## Zr3WN6 (Cmc2_1)
Boltzmann equation in r2SCAN results
proportion of the phonon thermal conductivity due to interband tunnelling at 300 K in r2SCAN: 6.00 %
ratio of largest to smallest principal lattice thermal conductivity at 300 K from the phonon Boltzmann equation at the r²SCAN level: 1.67
lowest directional κL at 300 K (r2SCAN, phonon BTE): 4.63 W/m·K
mean relative phonon linewidth at 300 K (r2SCAN): 1.7 %
directionally averaged lattice thermal conductivity κL at 300 K from the r2SCAN phonon BTE: 6.48 W/m·K

## gamma-yttrium disilicate
Boltzmann equation in r2SCAN results
proportion of the phonon thermal conductivity due to interband tunnelling at 300 K in r2SCAN: 7.00 %
ratio of largest to smallest principal lattice thermal conductivity at 300 K from the phonon Boltzmann equation at the r²SCAN level: 1.25
lowest directional κL at 300 K (r2SCAN, phonon BTE): 5.25 W/m·K
mean relative phonon linewidth at 300 K (r2SCAN): 1.8 %
directionally averaged lattice thermal conductivity κL at 300 K from the r2SCAN phonon BTE: 5.85 W/m·K
lab value: Y2Si2O7 (C2/m): thermal conductivity 6.3 W/(m K) (polycrystal, 295 K, steady-state thermoreflectance)

## PrBiHf2O7 (P2_1)
Boltzmann equation in r2SCAN results
proportion of the phonon thermal conductivity due to interband tunnelling at 300 K in r2SCAN: 44 %
ratio of largest to smallest principal lattice thermal conductivity at 300 K from the phonon Boltzmann equation at the r²SCAN level: 1.70
lowest directional κL at 300 K (r2SCAN, phonon BTE): 1.03 W/m·K
mean relative phonon linewidth at 300 K (r2SCAN): 3.9 %
directionally averaged lattice thermal conductivity κL at 300 K from the r2SCAN phonon BTE: 1.37 W/m·K